How well do first-principles methods describe LiIrF6 (R-3)?

Lattice constant a: calculated: DFT-PBE 5.263 Å; DFT-r2SCAN 4.983 Å | experiment: 5.061 Å (diffraction); 5.061 Å (299 K, synchrotron powder XRD)
Volume: calculated: DFT-r2SCAN 12.28 Å³/atom; DFT-PBEsol 13.02 Å³/atom; MACE-MPA-0 (machine-learned potential) 14.42 Å³/atom; SevenNet-l3i5 (machine-learned potential) 14.04 Å³/atom; DFT-PBE 13.71 Å³/atom; PET-OMat-S (machine-learned potential) 13.87 Å³/atom; vdW-DF-cx 12.63 Å³/atom | experiment: 12.60 Å³/atom (diffraction)
Lattice constant c: calculated: DFT-PBE 13.71 Å; DFT-r2SCAN 13.61 Å; DFT-PBEsol 13.56 Å | experiment: 13.626 Å (diffraction)